Simulation summary

InGaBP3 [Cm], (010) surface, 7.3 Å film by DFT (PBEsol) -> surface energy 0.71 J/m^2
MoW2Nb2Ta, (100) thin film, approximately 10 Å thick, indexed in the ordered unit cell, with Al on the outermost Mo sites by DFT (PBEsol) -> DOS near EF (about ±0.2 eV) 0.966 states/eV per atom
Mo3WN2 [No. 115], Va_Mo⁰ (site 3 of 3), 24-atom host supercell by HSE06 hybrid DFT -> DOS near EF (about ±0.4 eV) 0.420 states/eV per atom
Y4ZnN3 [P63/mmc], neutral N vacancy (site 1 of 2), 48-atom cell by HSE06 hybrid DFT -> DOS near EF (about ±0.4 eV) 0.348 states/eV per atom
PtNi [No. 12] by r2SCAN+rVV10 -> DOS near EF (about ±0.4 eV) 1.055 states/eV per atom, spin polarization near the Fermi level -56.20 %, maximum atom-resolved spin moment 0.941 Bohr magnetons; vs experiment: Ni0.5Pt0.5 (alloy, Fm-3m): ordered moment = 0.28 μB (for Ni, magnetic diffuse neutron scattering)
Zn2NI [No. 62] by PET-OMat-S (machine-learned potential) -> V/N 20.4 Å3/atom
AuNi4La2Sb3 [No. 115], Sb_i⁰, 30-atom supercell, elemental reference states by r2SCAN+rVV10 (remark: doubtful: it includes the strain energy of another functional's geometry) -> E_f 2.11 eV
H2P2ZrO6 [No. 147] by DFT-LDA -> computed band gap 4.38 eV
IrFe3, (100) thin film, ~8 Å thick ({0001} of the parent hexagonal lattice), outermost Fe replaced by Co by r2SCAN meta-GGA (remark: doubtful) -> magnetization M 1.84 μB/atom
ikunolite (Bi4S3) [R-3m] by HSE06+D3(BJ) -> DOS near EF (about ±0.4 eV) 0.140 states/eV per atom
AlSr(10-10) [No. 194], 7.7 Å thick layer by r2SCAN meta-GGA -> DOS near EF (about ±0.2 eV) 1.099 states/eV per atom
Al2In3P4As(100) [No. 44], 8.1 Å thick layer by r2SCAN+SOC (remark: doubtful: it includes the strain energy of another functional's geometry) -> surface energy 0.78 J/m^2
Cu4Ni4Pd [No. 139] by DFT (PBEsol) -> formation energy 0.02 eV atom⁻¹
CsCo2Se2 [I4/mmm], I substituting for Se, 1 in 10 by DFT (PBEsol) -> lattice constant a 3.865 angstrom, unit-cell parameter c 14.34 angstrom, average of the 4 shortest interatomic distances from the doping site 2.531 angstrom, lattice volume change on a per-atom basis 2.428 %
AgAu(001) [No. 51], 5.0 Å thick layer by r2SCAN+rVV10+SOC -> DOS near EF (about ±0.2 eV) 0.244 states/eV per atom
Y2CrMoCSi2 [Cm] by DFT (PBEsol) -> DOS near EF (about ±0.4 eV) 0.412 states/eV per atom
AgZrHf(110) [No. 107], 11.3 Å thick layer by DFT-LDA (remark: doubtful: it includes the strain energy of another functional's geometry) -> surface energy 2.02 J/m^2
Mg6SSe5 [No. 12] by AM05 -> computed band gap 1.89 eV
Ti3Sc5N8 [No. 166], In_Sc (site 1 of 3), 10% In doping by r2SCAN meta-GGA -> DOS near EF (about ±0.4 eV) 0.261 states/eV per atom
Y2Ge3N4O3(100) [No. 113], 3.9 Å thick layer by HSE06 hybrid DFT -> nearest-neighbor distance averaged over all atoms 1.849 angstrom, slab thickness between the outermost nuclei 3.130 angstrom, smallest interatomic separation 1.661 angstrom
SbNbSe4 [No. 12], isolated sheet, 2L by DFT (PBEsol) (remark: doubtful: the cells may differ in a second way, such as a distortion that only some of them made, so their differences needn't come from the stated change) -> DOS near EF (about ±0.2 eV) 0.181 states/eV per atom
GaZn2CaSi, (100) thin film, approximately 8 Å thick, indexed in the ordered unit cell, with Sr on the outermost Ca sites by optB88-vdW (remark: doubtful) -> DOS near EF (about ±0.2 eV) 0.298 states/eV per atom
Ni5B3 [No. 69], Zn_Ni (4-fold site), 1 in every 20 substituted by BEEF-vdW -> DOS near EF (about ±0.4 eV) 0.488 states/eV per atom
B33 PtHf [No. 63], Va_Hf⁰, hafnium-rich, 24 atoms/cell by r2SCAN meta-GGA -> E_f 3.96 eV
BaBF5(100) [No. 31], 12.4 Å thick layer by r2SCAN-L -> E_vac − E_CBM 1.16 eV
SrPdP [P63/mmc] by r2SCAN meta-GGA -> lattice constant a 4.131 angstrom, unit-cell parameter c 8.951 angstrom
Cd2AlBiO6 [R3], Zn substituting for Cd (site 2 of 2), 1 in 8 by PET-OMat-S (machine-learned potential) -> substitution energy -0.20 eV
CuScSSe(100) [No. 12], 12.4 Å thick layer by HSE06 hybrid DFT -> surface energy 0.32 J/m^2
CdTlRbSe2 [No. 12] by DFT (PBEsol) -> formation energy -0.68 eV atom⁻¹
Al2In2PSb3 [No. 8] by PET-MAD-S 1.6 (machine-learned potential) -> Debye characteristic temperature from elastic data 246.3 K
AlW3Mo2 [No. 8] by HISS -> computed band gap 0.00 eV
zircon-type LuVO4 [I41/amd], (100) surface, 3.5 Å film by DFT (PBEsol) -> ionization energy 7.12 eV